First-principles data

Formula; Symmetry; Case; expt.; Theory; Remark; Result
ScTiNi; Pnma, #62; substitutional Zr on the Sc site, sublattice concentration 1/8; -; N12; -; ΔE_sub 0.08 eV
LaRu2Ga2B; P4/mmm; neutral Ga-on-B antisite, 24-atom cell, from the pure elements; -; HSE06; doubtful: it includes the strain energy of another functional's geometry; ΔE_f 1.63 eV
Na2CaGeBr6; R3; Te substituting for Br (site 1 of 2), 1 in 18; -; HSE06; -; "a-axis lattice constant 7.373 Å; lattice parameter c 19.82 Å; mean dopant-site bond length (CN = 4) 3.143 Å; change in cell volume per atom 1.581 %"
Ta₅Sn; Cmmm, #65; (010) face, film thickness 20.5 Å; -; HSE06; doubtful: it includes the strain energy of another functional's geometry; E_surf 3.19 J m-2
Ti₄GeSb₇; Pm, #6; -; -; r²SCAN; -; density of states N(E) averaged over approximately E_F ± 0.4 eV 0.368 states/eV per atom
Mg2C3; C2/m; (010) surface, 7.0 Å film; -; r²SCAN; -; VBM depth below vacuum 4.19 eV
BaCdBiF; P4/nmm, #129; (100) face, film thickness 9.3 Å; -; rev-vdW-DF2; -; CBM depth below vacuum 2.68 eV
PuBr3-type NdBr₃; -; 2D sheet, 2 layers thick; -; rVV10; -; VBM depth below vacuum 6.72 eV
Te-I; -; (0001) face, film thickness 15.9 Å; Te (P3121): work function = 4.95 eV; HSEsol; -; vacuum work function 4.67 eV
TaPt₂SSe₅; Cm, #8; -; -; optB86b-vdW; -; density of states N(E) averaged over approximately E_F ± 0.2 eV 0.442 states/eV per atom
CuAl₅; P4/mmm, #123; (101) face, film thickness 13.6 Å; -; HSE06; doubtful: it includes the strain energy of another functional's geometry; E_surf 1.14 J m-2
PdAg₅Sn₂; P3m1, #156; (112̄0) face, film thickness 4.6 Å; -; LDA; doubtful: it includes the strain energy of another functional's geometry; E_surf 1.07 J m-2